DFT results

We ran rev-vdW-DF2 on monoclinic ordered Ta<sub>0.5</sub>Nb<sub>0.5</sub>Se<sub>3</sub> (#6) and found that its net magnetic moment is 0.00 μB per atom.
We ran DFT-r2SCAN on rhombohedral ordered LuInTe<sub>1.5</sub>Se<sub>0.5</sub> (#160) and found that its net magnetic moment is 0.00 μB per atom.
When tetragonal Hg<sub>2</sub>GeSe<sub>4</sub> (#111) is calculated with r²SCAN+rVV10, the net magnetic moment is 0.00 μB per atom.
We ran r²SCANh on M'-TaYO<sub>4</sub> and found that its net magnetic moment is 0.00 μB per atom.
We ran DFT-r2SCAN on orthorhombic scandium titanium vanadium boride (ScTi<sub>2</sub>VB<sub>8</sub>) (#69) and found that its net magnetic moment is 0.00 μB per atom.
We ran DFT-PBEsol on Sc2PS (R-3m) and found that its net magnetic moment is 0.00 μB per atom.
When trigonal Ti<sub>6</sub>Al<sub>2</sub>N<sub>9</sub>H<sub>2</sub> (#164) is calculated with DFT-r2SCAN, the net magnetic moment is 0.00 μB per atom.
When tetragonal sodium aluminum telluride (NaAlTe<sub>2</sub>) (#140) is calculated with DFT-r2SCAN, the net magnetic moment is 0.00 μB per atom.
We ran DFT-r2SCAN on SrTcO3 (I4/mcm) and found that its net magnetic moment is 0.00 μB per atom.
We ran DFT-r2SCAN on hexagonal niobium manganese boride (NbMnB<sub>4</sub>) (#191) and found that its net magnetic moment is 0.47 μB per atom.
When rhombohedral titanium indium gallium carbide (Ti<sub>5</sub>InGaC<sub>3</sub>) (#160) is calculated with DFT-PBEsol, the net magnetic moment is 0.00 μB per atom.
We ran r²SCAN+rVV10 on monoclinic O<sub>2</sub>SbF<sub>6</sub> (#12) (remark: the magnetic order is undecided) and found that its net magnetic moment is 0.11 μB per atom.
We ran DFT-r2SCAN on Ta3Zn3C (Fd-3m) and found that its net magnetic moment is 0.00 μB per atom.
We ran r²SCAN+U on Zr7Ti2O9 (P-62m) and found that its net magnetic moment is 0.00 μB per atom.
We ran DFT-r2SCAN on monoclinic chromium manganese silicide (CrMnSi<sub>4</sub>) (#3) and found that its net magnetic moment is 0.17 μB per atom.
We ran r²SCAN+rVV10 on tetragonal cesium aluminum telluride (CsAlTe<sub>2</sub>) (#140) and found that its net magnetic moment is 0.00 μB per atom.
When orthorhombic cesium gold hafnium sulfide (CsAuHfS<sub>3</sub>) (#63) is calculated with HSEsol, the net magnetic moment is 0.00 μB per atom.
When hexagonal samarium nitride (SmN) (#186) is calculated with DFT-r2SCAN (remark: 4f moments left out), the net magnetic moment is 0.00 μB per atom. As measured, SmN (Fm-3m) has a net moment of 0.0175 μB/atom (roughly, with spin and orbital parts nearly cancelling).
When tetragonal Al<sub>3</sub>LiSb<sub>2</sub>Te<sub>2</sub> (#115) is calculated with r²SCAN+rVV10, the net magnetic moment is 0.00 μB per atom.
When dolomite-type BaTi(BO3)2 (R-3) is calculated with r²SCANh, the net magnetic moment is 0.00 μB per atom.
When orthorhombic Al<sub>6</sub>Sb<sub>4</sub>Te<sub>3</sub> (#44) is calculated with r²SCAN+rVV10, the net magnetic moment is 0.00 μB per atom.
We ran r²SCAN+U on monoclinic V<sub>3</sub>Ni<sub>2</sub>AgCa<sub>2</sub>O<sub>12</sub> (#14) and found that its net magnetic moment is 0.00 μB per atom.
We ran DFT-r2SCAN on orthorhombic scandium zirconium phosphide (Sc<sub>4</sub>ZrP<sub>5</sub>) (#71) and found that its net magnetic moment is 0.00 μB per atom.
When orthorhombic lanthanum manganese boride (LaMnB<sub>4</sub>) (#65) is calculated with DFT-r2SCAN, the net magnetic moment is 0.00 μB per atom.
We ran r²SCAN+rVV10 on V2WSe3S3 (P63cm) and found that its net magnetic moment is 0.00 μB per atom.
When tetragonal zirconium molybdenum nitride (Zr<sub>2</sub>MoN<sub>2</sub>) (#129) is calculated with DFT-r2SCAN, the net magnetic moment is 0.00 μB per atom.
We ran DFT-r2SCAN on rhombohedral bismuth palladium telluride (BiPd<sub>4</sub>Te<sub>7</sub>) (#146) and found that its net magnetic moment is 0.00 μB per atom.
We ran DFT-r2SCAN on hexagonal plutonium boride (PuB<sub>2</sub>) (#191) and found that its net magnetic moment is 0.00 μB per atom.
We ran DFT-HSE06 on rhombohedral HfSnB<sub>2</sub>O<sub>6</sub> (#148) and found that its net magnetic moment is 0.00 μB per atom.
We ran DFT-r2SCAN on monoclinic Pr<sub>2</sub>K<sub>4</sub>Se<sub>2</sub>S<sub>5</sub> (#3) (remark: 4f moments left out) and found that its net magnetic moment is 0.00 μB per atom.
When tetragonal barium osmium iridium boride (BaOsIrB<sub>2</sub>) (#119) is calculated with r²SCANh, the net magnetic moment is 0.00 μB per atom.
We ran DFT-r2SCAN on cubic Ga<sub>3</sub>Ni<sub>8</sub>NbMg<sub>3</sub>Ge (#221) and found that its net magnetic moment is 0.00 μB per atom.